hexagonal ordered YIn$_{0.5}$Ga$_{0.5}$O$_3$ [No. 187] by PBE (remark: without LO-TO splitting) => top optical phonon 664 cm⁻¹
VAl3O6 [R3] by MACE-MPA-0 (machine-learned potential) (remark: without LO-TO splitting) => top optical phonon 675 cm⁻¹
wurtzite HgS [No. 186] by PBE (remark: without LO-TO splitting) => top optical phonon 266 cm⁻¹ [experimental value: HgS (P3121): highest zone-centre phonon = 342 cm⁻¹ (Raman and infrared spectroscopy)]
Pb2WReO6 [Fm-3m] by CHGNet 0.3.0 (machine-learned potential) (remark: without LO-TO splitting) => top optical phonon 835 cm⁻¹
ScAg [Pm-3m], on the lattice of LaAg by r2SCAN (remark: without LO-TO splitting) => top optical phonon 49 cm⁻¹
hexagonal TaSnS$_4$ [No. 187] by rev-vdW-DF2 (remark: without LO-TO splitting) => top optical phonon 378 cm⁻¹
tetragonal ordered Ga$_{0.5}$Al$_{0.5}$Sb [No. 115] by PET-OMAD-S (machine-learned potential) (remark: without LO-TO splitting) => top optical phonon 322 cm⁻¹
θ-TaN [P-6m2], +2.4% uniaxial strain along [0001] by PET-OMat-S (machine-learned potential) (remark: without LO-TO splitting) => top optical phonon 498 cm⁻¹